Q: What does PBEsol give for Al2SnS (I-42d)?
A: The me* is 0.30 mₑ.

Task: estimate the PBEsol result for rhombohedral MgHf2C (R-3m, #166).
Answer: electronic density of states near the Fermi level (within about 0.2 eV) 0.460 states/eV per atom, ⟨vF⟩ 3.635 10⁵ m/s, Voigt–Reuss–Hill shear modulus 38.35 GPa, Hill Young's modulus EH 102.2 GPa, C11 254.6 GPa and C12 54.39 GPa

Task: estimate the revTPSS result for Cu2Si (Fm-3m).
Answer: average volume per atom 13 Å^3/atom

Q: What does PBEsol give for Ca5AsP7 (Cm)?
A: The average volume per atom is 22 Å^3/atom.

Q: What does rev-vdW-DF2 give for rhombohedral WZrC2 (R-3m, #166)?
A: The electronic density of states near the Fermi level (within about 0.2 eV) is 0.291 states/eV per atom and the ⟨vF⟩ is 5.943 10⁵ m/s.

Q: What does r2SCAN+D4 give for monoclinic ordered CdBr0.75Cl1.25 (Pm, #6)?
A: The average volume per atom is 27 Å^3/atom.

Task: estimate the HSE06 result for rhombohedral ordered Si0.5Ge0.25Sn0.25 (R3m, #160) (biaxially strained by +2.4% in the (0001) plane).
Answer: calculated bandgap 0.3 eV

Task: estimate the evGW0@PBEsol result for GaAl3N4 (P-4m2) (+1% biaxial strain in the (100) plane).
Answer: calculated Eg (direct) 4.851 eV
Measurements on GaAl3N4 (alloy, P63mc) find a band gap of 5.2 eV (film, doped, 295 K, photoluminescence).

Task: estimate the TASK result for triclinic ordered GaI0.5Cl0.5Br2 (P1, #1).
Answer: me* 1.18 mₑ

Q: What does r2SCAN give for rhombohedral ordered Zn0.25Mg0.75S0.75Se0.25 (R3m, #160) (biaxially strained by +1% in the (11-20) plane)?
A: The total energy per atom referenced to zero strain is 1.505 meV atom⁻¹ and the average in-plane stress (σxx + σyy)/2 (tensile > 0) is 1.059 GPa.

Task: estimate the PBEsol result for Zr2NbSi2 (P4/mbm).
Answer: intrinsic resistivity at 300 K 13 μΩ cm

Q: What does r2SCAN give for chalcopyrite cadmium tin arsenide (I-42d, #122) (biaxially strained by -0.5% in the (100) plane)?
A: The total energy per atom referenced to zero strain is 0.319 meV atom⁻¹ and the average in-plane stress (σxx + σyy)/2 (tensile > 0) is -0.361 GPa.

Task: estimate the HSE06+BSE result for orthorhombic Mg2OS (Pmmn, #59) (biaxially strained by +1.6% in the (001) plane).
Answer: n at 589 nm including e–h interaction 2.284

Task: estimate the PET-OMAD-S (machine-learned potential) result for orthorhombic La3Bi2S (Immm, #71) (remark: without LO-TO splitting).
Answer: maximum zone-center phonon frequency (no LO-TO splitting) 223 cm^-1

Task: estimate the PET-OMat-S (machine-learned potential) result for tetragonal ordered Sr0.75Ca0.25RuP (I4mm, #107).
Answer: average volume per atom 24 Å^3/atom

Task: estimate the B1WC result for orthorhombic ordered AlP0.75Sb0.25 (Amm2, #38) (uniaxially strained by +2% along [100]).
Answer: calculated Eg (direct) 1.361 eV

Task: estimate the optB86b-vdW result for tetragonal ZrNbGe2Sb2 (P4mm, #99).
Answer: average volume per atom 20 Å^3/atom

Task: estimate the PET-OMAD-S (machine-learned potential) result for hexagonal ordered Cd2PtIn0.5Al0.5 (P-6m2, #187).
Answer: average volume per atom 19 Å^3/atom

Q: What does HSE06 give for purple plague (AuAl2) (Fm-3m, #225)?
A: The electronic density of states near the Fermi level (within about 0.2 eV) is 0.265 states/eV per atom and the ⟨vF⟩ is 12.53 10⁵ m/s.

Task: estimate the PBEsol result for hexagonal LuCuSi (P63/mmc, #194).
Answer: electronic density of states near the Fermi level (within about 0.2 eV) 0.373 states/eV per atom

Q: What does HSE06 give for rhombohedral NaGaO2 (sodium gallate) (R-3m, #166) (biaxially strained by +3% in the (0001) plane) (remark: without LO-TO splitting)?
A: The maximum zone-center phonon frequency (no LO-TO splitting) is 556 cm^-1.

Task: estimate the r2SCAN result for antiperovskite Sr3SnO (Pm-3m) (+1.6% uniaxial strain along [001]) (remark: without LO-TO splitting).
Answer: maximum zone-center phonon frequency (no LO-TO splitting) 256 cm^-1

Task: estimate the PET-MAD-S 1.6 (machine-learned potential) result for cubic Mo3P (trimolybdenum phosphide) (Pm-3n, #223).
Answer: bulk modulus K 229 GPa

Q: What does PET-OMat-S (machine-learned potential) give for K3Na6As2P (Immm)?
A: The average volume per atom is 25 Å^3/atom.